Computed values

- AgAlSe2 [Cm]: PBEsol (remark: doubtful: it relaxed to a cell whose proportions differ from the given one's by over 8%) atomic volume 24.7 Å^3/atom; vs experiment: AgAlSe2 (I-42d): volume 23.83 Å³/atom (diffraction)
- Pd2Cu13 [P-1], +1.5% biaxial strain in the (001) plane: GAM calculated band gap 0.00 eV
- ordered ScTa0.5Nb0.5O4 [P2], in the unit cell of Lu2TaNbO8: r2SCAN mean distance to the closest neighbouring atom 1.974 Å, average Sc-site bond length (8 nearest neighbors) 2.371 Å
- TaMoIrRh [Pmmm]: OFR2 formation enthalpy -0.42 eV/atom
- NbRuCo4 [F-43m], biaxially strained by +1.5% in the (111) plane: rSCAN magnetic moment per atom 1.22 μ_B/atom
- CSi5 [R32], biaxially strained by +1% in the (0001) plane: SevenNet-0 (machine-learned potential) atomic volume 16.6 Å^3/atom
- TaMoC2 [P-6m2]: PBEsol DOS within ~0.2 eV of E_F 0.512 states/eV per atom, Fermi velocity averaged over the Fermi surface 3.714 10⁵ m/s
- C10H10F2CdN6O2 [P-1]: HSE06+D3(BJ) calculated band gap 4.21 eV
- WCoPt2 [I4/mmm], treated as non-magnetic: PBEsol DOS within ~0.4 eV of E_F 1.135 states/eV per atom, energy relative to the ferromagnetically initialized state 5.06 meV per Co atom
- Hf8W [I4/mmm]: PBEsol (remark: without LO-TO splitting) top zone-centre optical mode 143 1/cm
- RbBe4P3 [R-3m]: MACE-MPA-0 (machine-learned potential) bulk modulus B 69 GPa
- LiSr2AuO4 [P4/mmm]: PBEsol density 6.734 g cm⁻³, mean distance to the closest neighbouring atom 2.163 Å, a-axis lattice constant 5.681 Å, length of lattice vector c 3.386 Å, average Au-site bond length (4 nearest neighbors) 2.010 Å
- W2HfS5Te [P3m1]: LDA calculated band gap 0.00 eV
- V2MoAl [P42/mmc]: PET-OMat-S (machine-learned potential) formation enthalpy -0.17 eV/atom
- Cd2PbSe2Te [P3m1]: HSE06 (remark: doubtful: it includes the strain energy of another functional's geometry) formation enthalpy -0.55 eV/atom
- Ir2Ni4In2C [P4/mmm]: SCAN+rVV10 (remark: doubtful: it includes the strain energy of another functional's geometry) formation enthalpy -0.06 eV/atom